Calculated properties

Compound & Symmetry & Case & Method & Remark & Result & lab value \\
\hline
Ti$_{10}$CuSn$_{6}$ & P$\bar{3}$1m, trigonal & strained +4.5% in shear between [1$\bar{1}$00] and [11$\bar{2}$0] & GGA-PBEsol & - & density of states within about 0.4 eV of the Fermi level 0.959 states/eV per atom; energy relative to the unstrained cell 4.531 meV/atom; shear stress 2.034 GPa & - \\
SnPtSe$_{2}$S$_{2}$ & - & 2D slab, both in-plane lattice constants changed by +4.5% & HSE06@PBE & - & calculated smallest direct gap 1.913 eV & - \\
In$_{4}$O$_{4}$SeS & P$\bar{6}$m2, hexagonal & (0001) in-plane biaxial strain of -1% & PBE0 & - & calculated band gap 0.63 eV & - \\
Sc2InGaSe6 & R3 & +2% biaxial strain in the (0001) plane, other dimensions held & GLLB-SC & - & mean electron effective mass 0.48 m_e & - \\
MgZnHf$_{2}$O$_{6}$ & R3, rhombohedral & (0001) in-plane biaxial strain of -2.4% & GGA-PBEsol & - & energy relative to the unstrained cell 16.55 meV/atom; mean in-plane stress, positive in tension -9.614 GPa & - \\
platinum (Pt) & - & (111) in-plane biaxial strain of -1.2% & GGA-PBE & - & density of states at the Fermi level 1.803 states/eV per atom; mean Fermi velocity 4.360 10⁵ m/s & - \\
Al$_{3}$P$_{2}$As & P$\bar{3}$m1, trigonal & (0001) in-plane biaxial strain of +2% & r²SCAN & - & lattice constant a 3.670 Å; lattice constant c 8.832 Å; density 3.511 g/cm³; mean distance to the nearest neighbour 2.558 Å; shortest distance from Al to its first shell of neighbours 2.535 Å; longest distance from Al to its first shell of neighbours 2.643 Å & - \\
ZnIn2HfO6 & R-3 & - & GGA-PBE & - & mean electron effective mass 0.29 m_e & - \\
Mg$_{2}$AsI & P3m1, trigonal & (10$\bar{1}$0) in-plane biaxial strain of -1.5% & GGA-PBE & - & volume 26.7 Å³/atom & - \\
PdAg$_{2}$Sn & Fm$\bar{3}$m, cubic & - & GGA-PBE & doubtful: the cell is unstable against strain in DFT & elastic constant C11 81.95 GPa; elastic constant C12 100.9 GPa; elastic constant C44 49.83 GPa & - \\
FePt$_{2}$Au & P4/mmm, tetragonal & - & GGA-PBEsol & not the ground state & net magnetic moment 0.99 μB/atom & - \\
ordered Ga$_{1.5}$Al$_{0.5}$O$_{3}$ & Cm, monoclinic & (001) in-plane biaxial strain of -1% & HSE06@PBE & - & calculated smallest direct gap 4.645 eV & Ga1.5Al0.5O3 (alloy, monoclinic beta, C2/m): band gap 5.15 eV (film, XPS energy loss onset) \\
hafnium diselenide (HfSe$_{2}$) & - & 2D slab, both in-plane lattice constants changed by +0.5% & BLYP & - & calculated smallest direct gap 1.255 eV & - \\
MnCoSb2As2 & Pm & at 12 GPa & GGA-PBE & - & lattice constant a 5.457 Å; lattice constant b 2.979 Å; lattice constant c 6.119 Å; density 8.466 g/cm³; mean distance to the nearest neighbour 2.390 Å; shortest distance from Mn to its first shell of neighbours 2.341 Å & - \\
MgSnSeTe & P-6m2 & - & rev-vdW-DF2 & - & formation energy -0.43 eV/atom & - \\
TaW2Mo & C2/m & C2/m order with 67% unlike pairs & GGA-PBEsol & doubtful & density of states within about 0.4 eV of the Fermi level 0.435 states/eV per atom & - \\
tetragonal tungsten disilicide & I4/mmm, tetragonal & (001) in-plane biaxial strain of -3.6% & PET-MAD-S 1.6 (machine-learned potential) & - & volume 12.6 Å³/atom & unstrained WSi2 (I4/mmm): volume 13.48 Å³/atom (diffraction) \\
Al$_{4}$Te$_{2}$SeS & P3m1, trigonal & keeping the Ga$_{4}$Te$_{2}$SeS lattice & PBE+D3(BJ) & - & mean distance to the nearest neighbour 2.519 Å; mean distance from the Al site to its 4 nearest neighbours 2.542 Å & - \\
AuAg$_{2}$Bi$_{2}$ & Cmce, orthorhombic & - & r²SCAN & - & volume 23.6 Å³/atom & - \\
CrS2 & P-3m1 & - & DFT-LDA & - & density of states within about 0.2 eV of the Fermi level 0.743 states/eV per atom; mean Fermi velocity 2.402 10⁵ m/s; spin polarisation near the Fermi level 86.63 %; largest spin moment on one atom 2.229 μB & - \\
ordered Ge$_{0.75}$Si$_{0.25}$ & R3m, rhombohedral & - & DFT-LDA & - & volume 21.6 Å³/atom & - \\
PrB6 & Pm-3m & - & GGA-PBEsol & not the ground state & lattice constant a 4.100 Å; density 4.956 g/cm³; mean distance to the nearest neighbour 1.830 Å & a = 4.121 Å (CaB6 type), density 4.86 g/cm³ \\
hawleyite (cadmium sulfide) & - & - & r²SCAN & without LO-TO splitting & highest zone-center phonon frequency 230 cm-1 & CdS (F-43m): highest zone-centre phonon 246 cm⁻¹ (film, 4.1 nm, 100 K, in situ resonant Raman) \\
SnSi7C8 & Cm & -3% uniaxial strain along [001] & GGA-PBE & - & volume 10.9 Å³/atom & - \\
SrCaTi$_{2}$O$_{6}$ & P4/mmm, tetragonal & - & PW91 & - & formation energy -3.31 eV/atom & - \\
Pb$_{2}$SnTiO$_{6}$ & P4mm, tetragonal & - & GGA-PBEsol & - & lowest optical phonon at the zone centre (negative if imaginary) 27.47 cm⁻¹; mean electronic relative permittivity 6.415; long-wavelength refractive index (mean over directions) 2.533; birefringence (extraordinary less ordinary index) -0.085 & - \\
orthorhombic cobalt nickel carbide CoNiC₂ & No. 38 & - & GGA-PBE & - & volume 8.1 Å³/atom & - \\
zinc-blende boron nitride & - & (001) in-plane biaxial strain of -2% & GFN1-xTB (tight binding) & - & energy relative to the unstrained cell 12.91 meV/atom; mean in-plane stress, positive in tension -18.08 GPa & - \\
ZrTiO4 & Pmmm & +2% uniaxial strain along [001] & r²SCAN & - & calculated band gap 2.22 eV & unstrained ZrTiO4 (alloy, Pbcn): band gap 3.65 eV (diffuse reflectance at room temperature) \\
ordered Ge$_{0.5}$Si$_{2.5}$N$_{4}$ & R$\bar{3}$m, rhombohedral & pressurized to 1.5 GPa & r2SCAN+rVV10 & - & calculated band gap 2.92 eV & - \\
CuAu-ordered Ga$_{0.5}$Al$_{0.5}$N & - & - & HSE06@PBE & - & calculated band gap 3.95 eV & - \\
KCuZrS$_{3}$ & Cmcm, orthorhombic & - & B3LYP & - & calculated band gap 1.93 eV & optical gap 1.4 eV (at an unstated temperature, by diffuse reflectance, on a powder) \\